Calculations on Sr2SnPbO6 (Fm-3m) with MACE-MPA-0+D3(BJ) (machine-learned potential) yield a volume per atom of 15 A^3/atom. Experiment gives Se (P3121) a volume of 27.10 Å³/atom (diffraction). Calculations on Se (P3121) with PBE+D3(BJ) yield a volume per atom of 24 A^3/atom. Calculations on CuInV2O6 (P4/mmm) with PBEsol yield an a of 3.724 Å, a length of lattice vector c of 7.564 Å, a density of 5.955 g/cm^3 and a mean NN distance of 2.012 Å. Calculations on NiZnSn2 (P-3m1) with LDA yield a volume per atom of 18 A^3/atom. In the lab, Fe (α, Im-3m) shows a bulk modulus of 170 GPa. Calculations on Fe (Fm-3m) with MACE-MPA-0 (machine-learned potential) yield a K_0 of 64 GPa. Calculations on CuMnSe2 (R-3m) with LDA (remark: doubtful: it includes the strain energy of another functional's geometry) yield a formation enthalpy of -0.1 eV atom⁻¹. With PBE, we obtain for a freestanding sheet of Nb3WS4Se4 (+3% uniaxial strain in its plane, at right angles to a shortest lattice vector) a DOS within ~0.2 eV of E_F of 0.618 states/eV per atom. Calculations on Ta5MoN6 (P-6m2) with PBE yield a DOS within ~0.4 eV of E_F of 0.179 states/eV per atom.